CaLa2CoBi in Imma, #74, under biaxial strain of -0.5% in the (001) plane by r²SCAN → lattice constant a 7.492 Å, lattice constant b 10.20 Å, lattice constant c 7.636 Å, density 6.665 g/cm³, mean distance to the nearest neighbour 2.820 Å, shortest distance from Bi to its first shell of neighbours 3.696 Å
LaMnGe in P4/nmm, #129, ε_[001] = +1%, uniaxial by BEEF-vdW → density of states within about 0.2 eV of the Fermi level 0.850 states/eV per atom, spin polarisation near the Fermi level -67.78 %, largest spin moment on one atom 2.215 μB, energy relative to the unstrained cell 0.116 meV/atom, uniaxial stress, positive in tension 0.302 GPa [lab value: unstrained LaMnGe (P4/nmm): ordered moment 3.58 μB (for Mn, 2 K, neutron powder diffraction)]
double perovskite NaLa2TaO6, under biaxial strain of +2.4% in the (100) plane by HSE → theoretical smallest direct gap 5.701 eV
Li5Co2S4Br in Imm2, #44 by PET-OMat-S (machine-learned potential) → lowest optical phonon at the zone centre (negative if imaginary) 56.64 cm⁻¹
HfZr3Pb2As2 in P-3m1, #164, 17% unlike-species pairs, P-3m1 ordering by r²SCAN → density of states within about 0.4 eV of the Fermi level 0.661 states/eV per atom, energy relative to the P3m1 order 0.091 meV/atom
Y2CdS4 in Fd-3m, on the lattice of Sc2CdS4 by r²SCAN → mean electron effective mass 0.26 electron masses
Cs2TaBr4I2 in I4/mmm by PBEsol+SOC → theoretical band gap 0.00 eV
Ga4AlP2As3 in Imm2, #44, under biaxial strain of +2.4% in the (010) plane by r²SCAN → lattice constant a 4.045 Å, lattice constant b 3.907 Å, lattice constant c 28.53 Å, density 4.364 g/cm³, mean distance to the nearest neighbour 2.430 Å, shortest distance from Ga to its first shell of neighbours 2.396 Å
SiO2 in P2_1/c, #14 by PBEsol0 → theoretical smallest direct gap 8.213 eV [lab value: SiO2 (P42/mnm): optical gap 8.75 eV (single crystal, 290 K, optical absorption threshold)]
CuNCO in Cm, #8, ε_[010] = +1.2%, uniaxial by r2SCAN+rVV10 → mean electron effective mass 1.33 electron masses
In3GaPAs3 in R3m, #160, at a pressure of 4 GPa by GFN1-xTB (tight binding) → volume 24.7 Å³ per atom
Ca2LaInSi in I4mm, #107, under biaxial strain of -1.5% in the (001) plane by GGA-PBEsol → density of states within about 0.2 eV of the Fermi level 0.991 states/eV per atom, energy relative to the unstrained cell 3.266 meV/atom, mean in-plane stress, positive in tension -1.236 GPa
HfPo in P6_3/mmc, #194 by HISS+SOC → density of states within about 0.2 eV of the Fermi level 0.216 states/eV per atom
Mo2Al3 in I4/mmm, #139, under biaxial strain of +1.2% in the (001) plane by PET-MAD-S 1.6 (machine-learned potential) → volume 15.7 Å³ per atom
Ir2Sn in Pnma, #62 by DFT-LDA → formation energy 0.00 eV per atom
Pb2Cd2SnSe5 in P-1, #2, 50% unlike-species pairs, P-1 ordering by MACE-MPA-0 (machine-learned potential) → formation energy -0.51 eV per atom
SrMoO3 in Imma, #74, +2.25% shear, axes [100] and [001] by r2SCAN+SOC → theoretical band gap 0.00 eV
Ni, under biaxial strain of +1.5% in the (110) plane by r²SCAN → net magnetic moment 0.70 μB per atom [lab value: unstrained Ni (Fm-3m): saturation moment per atom 0.6 μB (bulk value)]
Pb2CdBeTe4 in P3m1, #156 by HSE → density 5.944 g/cm³, mean distance to the nearest neighbour 2.804 Å, lattice constant a 4.408 Å, lattice constant c 17.37 Å, mean distance from the Te site to its first shell of neighbours 2.913 Å
Pu2SOF2 in P-4m2, #115, 100% unlike-species pairs, P-4m2 ordering by HSE → largest spin moment on one atom 4.504 μB
CrPt in Pmma, #51 by PBEsol+SOC → net magnetic moment 0.00 μB per atom
C4H4AlI3N2 in P-1, #2, at the lattice parameters of C4H4GaI3N2 by HSE06+D3(BJ) → theoretical band gap 3.16 eV
UPt4Au in F-43m, #216 by PBEsol+SOC → density of states within about 0.2 eV of the Fermi level 1.315 states/eV per atom, largest spin moment on one atom 0.985 μB, largest orbital moment on one atom, in size 1.689 μB
PbSe in Pm-3m by r²SCAN (remark: doubtful) → density of states within about 0.2 eV of the Fermi level 0.334 states/eV per atom
Ba2Pd6GaAs in R-3m, #166 by PET-OMat-S (machine-learned potential) → volume 22.6 Å³ per atom
W8Pt in I4/mmm, at 16 GPa by optB88-vdW → density of states within about 0.2 eV of the Fermi level 0.793 states/eV per atom
In2Al4PSb5 in Cm, #8, under biaxial strain of -3.6% in the (001) plane by r²SCAN (remark: doubtful: two programs disagree under PBEsol) → energy relative to the unstrained cell 30.75 meV/atom
HfSn3S7Se in R3m, #160, under biaxial strain of -2.4% in the (0001) plane by r²SCAN → theoretical smallest direct gap 0.878 eV
higher manganese silicide Mn4Si7, ε_[001] = -1.6%, uniaxial by r²SCAN → lowest optical phonon at the zone centre (negative if imaginary) 12.15 cm⁻¹
Sr2Sc2O5 in P4/mmm, #123 by PBEsol+U+SOC → mean electron effective mass 0.75 electron masses
Hg3Zn5S6Se2 in P3m1, #156, under biaxial strain of -0.8% in the (0001) plane by HSE → theoretical band gap 0.68 eV
Hf3Ru4Zn in R-3m, #166 by GGA-PBEsol → lowest optical phonon at the zone centre (negative if imaginary) 96.21 cm⁻¹